First-principles data

| formula | symmetry | case | experiment | functional | remark | result |
|---|---|---|---|---|---|---|
| trigonal InSbSSe2 | P3m1 | under uniaxial strain of +1% in the [11-20] direction, other dimensions fixed | - | HSE06+D3(BJ) | - | onset of strong absorption (10 per μm) 1.934 eV; reflectance at 589 nm 45.51 %; refractive index at 589 nm 4.964; extinction coefficient at 589 nm 0.931; refractive index at 193 nm 1.043; extinction coefficient at 193 nm 1.911 |
| L1₂-ordered Pt3Ag | - | - | - | DFT (r2SCAN) | - | mean Fermi velocity 4.352 10⁵ m/s |
| SnHg2STe2 | P3m1 | - | - | SG4 | - | bulk modulus 34 GPa |
| M-type LuTaO4 | C2/c | - | LuTaO4 (phase not stated): density 9.75 g/cm³ | hybrid DFT (HSE06) | - | lattice constant a 6.922 Å; lattice constant b 10.87 Å; lattice constant c 5.029 Å; density 9.723 g/cm³; mean distance to the nearest neighbour 1.955 Å; β of the conventional cell 130.7 ° |
| tetragonal PuOI | P4/nmm | - | volume 24.97 Å³/atom (diffraction) | r²SCAN+D3(BJ) | - | volume 24 Å³ per atom |
| TaNbSi3C5 | P3m1 | +2% uniaxial strain along [1-100] | - | MS2 | - | density of states within about 0.2 eV of the Fermi level 0.307 states/eV per atom |
| tetragonal titanium vanadium germanide TiV2Ge2 | P4/mbm | - | - | PET-MAD-S 1.6 (machine-learned potential) | - | bulk modulus 143 GPa |
| trigonal Hf4NbS8Te2 | P3m1 | -1% strain applied along the [11-20] axis | - | DFT (LDA) | - | density of states within about 0.4 eV of the Fermi level 0.292 states/eV per atom |
| rhombohedral Y-Pd-Sn compound Y3Pd2Sn7 | R-3m | - | - | DFT-PBEsol | - | density of states within about 0.4 eV of the Fermi level 0.597 states/eV per atom |
| Cd4Mg3ZnS2Te6 | Cm | - | - | GLLB-SC | - | hole mass (harmonic mean over directions) 0.359 m_e |
| monoclinic Al7P6Sb | Cm | under an applied pressure of 2 GPa | - | TASK | - | hole mass (harmonic mean over directions) 0.360 m_e |
| monoclinic BaLaFeSnO6 | Pc | with the lattice vectors of SrLaFeSnO6 | - | vdW-DF-cx | - | magnetic moment 0.5 μB per atom |
| tetragonal yttrium ruthenium zinc carbide Y2RuZnC | P4/mmm | (100) in-plane biaxial strain of +2%, no out-of-plane cell relaxation | - | PET-OMat-S (machine-learned potential) | - | energy relative to the unstrained cell 14.67 meV/atom; mean in-plane stress, positive in tension 5.854 GPa |
| CuRh5Al9 | R3 | at 9 GPa | - | DFT (r2SCAN) | - | lattice constant a 7.057 Å; lattice constant c 15.06 Å; density 6.298 g/cm³; mean distance to the nearest neighbour 2.450 Å; shortest distance from Cu to its first shell of neighbours 2.476 Å; longest distance from Cu to its first shell of neighbours 2.762 Å |
| beta-acetonitrile (methyl cyanide) | - | - | - | HSE06+D3 | - | electron effective mass 1.25 electron masses |
| rhombohedral CsHgN3O6 | R3 | (0001) in-plane biaxial strain of -4.5%, no out-of-plane cell relaxation | - | PBEsol+D3(BJ) | doubtful | hole mass (harmonic mean over directions) 1.210 m_e |